Simulation summary

| compound | symmetry | system | method | remark | result | observed |
|---|---|---|---|---|---|---|
| orthorhombic ordered In<sub>0.2</sub>Ga<sub>0.8</sub>As(100) slab | Imm2 | 8.3 Å slab | GGA-PBE | - | valence band maximum below the vacuum level 4.95 eV | - |
| monoclinic TiSiC<sub>2</sub> | Cm | N substitutional on C (site 3 of 10), 1 out of 20 | r²SCAN | - | substitutional energy -2.44 eV | - |
| Ta2O5 | Cmmm | (110) surface, 11.0 Å film | RPBE | - | valence band maximum below the vacuum level 6.36 eV | - |
| trigonal Hf<sub>2</sub>TiCN<sub>2</sub> | P3m1 | neutral N monovacancy (site 1 of 4), pure-element reservoirs, 36-atom supercell | GGA-PBE | - | energy of formation 2.87 eV | - |
| BaSi6N8 | Imm2 | C substituting for N (site 1 of 3), 12.5% C | HSE06@PBE | - | theoretical widest gap in the density of states around E<sub>F</sub> 1.920 eV; theoretical highest occupied to lowest unoccupied eigenvalue gap 1.455 eV; cell spin magnetic moment 1 μ_B; maximum atom-resolved spin moment 0.214 μ_B | - |
| monoclinic ordered AgAl<sub>0.75</sub>Ga<sub>0.25</sub>SeTe | C2 | - | PET-OMat-S+D3(BJ) (machine-learned potential) | - | volume 27.1 Å³ per atom | - |
| orthorhombic scandium niobium silicide ScNbSi<sub>4</sub>(010) slab | Amm2 | 7.3 Å slab | LDA | - | vacuum work function 4.67 eV | - |
| cubic cesium rhenium chloride Cs<sub>2</sub>ReCl<sub>6</sub> | Fm-3m | S substitutional on Cl, 1 out of 24 | LDA | doubtful: it includes the strain energy of another functional's geometry | substitutional energy 1.47 eV | - |
| Cd5S3SeTe | R3m | (11-20) surface, 4.2 Å film | r²SCAN | doubtful: it includes the strain energy of another functional's geometry | γ<sub>surf</sub> 0.30 J/m² | - |
| YSc3Al2N6 | C2 | - | HSE | - | theoretical E<sub>gap</sub> 1.63 eV | - |
| GdCo5 | P6/mmm | Y substituting for Gd, 1 in 6 | GGA-PBEsol | not the ground state | DOS within ~0.4 eV of E<sub>F</sub> 1.480 states/eV per atom; spin polarization near E<sub>F</sub> -64.52 %; cell spin magnetic moment 76.19 μ_B; maximum atom-resolved spin moment 6.762 μ_B | - |
| body-centered cubic Ag<sub>3</sub>PO<sub>4</sub> | - | neutral P monovacancy, cell size N<sub>atoms</sub> = 32 | GGA-PBEsol | - | average outward displacement of the defect's nearest neighbors 0.411 Å; largest atomic shift in the host crystal 0.411 Å | - |
| Hf3TiSi2Ge2 | Fmmm | - | GGA-PBE | - | E<sub>form</sub> -0.44 eV per atom | - |
| orthorhombic BaBiO<sub>2</sub>Cl(100) slab | Cmcm | 8.7 Å slab | r²SCANh | - | theoretical smallest direct gap 2.723 eV | bulk BaBiO2Cl (Cmcm): band gap = 3.71 eV (powder, UV-vis diffuse reflectance) |
| cubic iron nitride Fe<sub>4</sub>N | Pm-3m | - | r²SCAN | - | DOS within ~0.4 eV of E<sub>F</sub> 0.680 states/eV per atom; spin polarization near E<sub>F</sub> -74.78 %; maximum atom-resolved spin moment 3.056 μ_B | ordered moment = 3 μB (perovskite type, for Fe, Fe(e) site) |
| rhombohedral titanium nickel silicide TiNiSi<sub>4</sub>(11-20) slab | R-3m | 7.3 Å slab | PET-OMat-S (machine-learned potential) | - | γ<sub>surf</sub> 1.41 J/m² | - |